Calculations on tetragonal BeTe [P4₂/mnm, #136] ([110] axis strained uniaxially by -1%) with r2SCAN (remark: without LO-TO splitting) yield a highest zone-center phonon frequency of 505 cm⁻¹. Measurements on BeTe (F-43m) find a highest zone-centre phonon of 461 cm⁻¹ (film, Raman scattering).
With HSE12s, we obtain for trigonal Al₂BPAs₂ [P3m1, #156] ((0001) in-plane biaxial strain of +0.5%) a calculated smallest direct gap of 1.057 eV.
Calculations on monoclinic KMgCuS₂ [P2/c, #13] (+1.5% [001]/[010] shear strain) with r2SCAN+D3(BJ)-ATM yield a calculated band gap of 2.78 eV.
With PBEsol, we obtain for trigonal ordered HgS₀.₂₅Se₀.₂₅Te₀.₅ [P3m1, #156] an elastic constant C44 of 11.54 GPa, a Poisson's ratio (Hill average) of 0.368, a longitudinal speed of sound in a polycrystal of 2.856 km/s, a transverse speed of sound in a polycrystal of 1.305 km/s and an elastic Debye temperature of 139.8 K.
With PBEsol, we obtain for In3AlSb4 [Pm] (remark: without LO-TO splitting) a highest zone-center phonon frequency of 295 cm⁻¹.
With PET-OMat-S (machine-learned potential), we obtain for tetragonal LaIrSi₃ [I4mm, #107] a formation energy of -0.86 eV per atom.
Calculations on tetragonal Li₂CdI₄ [P4̄2m, #111] with r2SCAN yield a volume of 37.2 Å³ per atom.
With r2SCAN+SOC, we obtain for hexagonal BaCu₂ [P6/mmm, #191] a density of states within about 0.2 eV of the Fermi level of 0.424 states/eV per atom and a mean Fermi velocity of 5.309 10⁵ m/s.
With PET-MAD-S 1.6 (machine-learned potential), we obtain for orthorhombic GaAlBSb₃ [Imm2, #44] a formation energy of 0.07 eV per atom.
With r2SCAN+SOC, we obtain for HfPdNiAl [P63mc] a calculated band gap of 0.00 eV.
With PBEsol, we obtain for rhombohedral Rb₂SrSe₂O₈ [R3̄m, #166] a bulk modulus of 38 GPa.
Calculations on tetragonal ordered In₀.₂Ga₀.₄Al₀.₄As [I4̄m2, #119] ([110] axis strained uniaxially by -1.5%) with HSE06 (remark: without LO-TO splitting) yield a highest zone-center phonon frequency of 389 cm⁻¹.
Calculations on orthorhombic Ca₄TeSeF₄ [Cmmm, #65] with HSE06 yield a calculated band gap of 2.90 eV.
Calculations on HfW2Si6 [C222] with r2SCAN (remark: doubtful) yield an electron-phonon coupling constant λ of 0.283 and an electrons' mean free path at 300 K of 9.290 nm.
Calculations on W6RuCo [Pm-3] with HISS yield a volume of 14.8 Å³ per atom.
With r2SCAN, we obtain for tetragonal W₈Hg [I4/mmm, #139] (at the lattice parameters of Ta₈Hg) a mean distance to the nearest neighbour of 2.782 Å and a mean distance from the W site to its 14 nearest neighbours of 3.057 Å.
Calculations on Fr5CuO2Po [P4/mmm] with PBEsol yield a bulk modulus of 19 GPa.
With r2SCAN+SOC, we obtain for SrAgZn2Ga [Imm2] a volume of 21.0 Å³ per atom.
With PBEsol, we obtain for rhombohedral KCuCl₂ [R3̄m, #166] ((0001) in-plane biaxial strain of -1%) a static dielectric constant of 3.5.
Calculations on TaSiP2 [Amm2] with PBEsol yield a lowest optical phonon at the zone centre (negative if imaginary) of 61.45 cm⁻¹.
With PBEsol, we obtain for hexagonal YIrAl [P6̄2m, #189] a density of states within about 0.2 eV of the Fermi level of 0.722 states/eV per atom.
With PET-OMAD-S (machine-learned potential), we obtain for tetragonal Ga₂AlBSb₄ [I4̄2m, #121] a bulk modulus of 58 GPa.
Calculations on MoP2 [Cmc21] (+2% biaxial strain in the (100) plane) with vdW-DF3-opt1 yield a density of states within about 0.2 eV of the Fermi level of 0.166 states/eV per atom, an energy relative to the unstrained cell of 13.95 meV/atom and a mean in-plane stress, positive in tension of 7.398 GPa.
Calculations on cubic Co₂FeAl [Fm3̄m, #225] ((001) in-plane biaxial strain of -3%) with HISS yield a density of states within about 0.2 eV of the Fermi level of 0.369 states/eV per atom, a spin polarisation near the Fermi level of -34.06 %, a largest spin moment on one atom of 3.227 μB, an energy relative to the unstrained cell of 27.33 meV/atom and a mean in-plane stress, positive in tension of -9.467 GPa. Experimentally, CoFe0.5Al0.5 (Pm-3m) has an ordered moment of 2.68 μB (film, 10 nm, for Fe, 300 K, XMCD sum rules).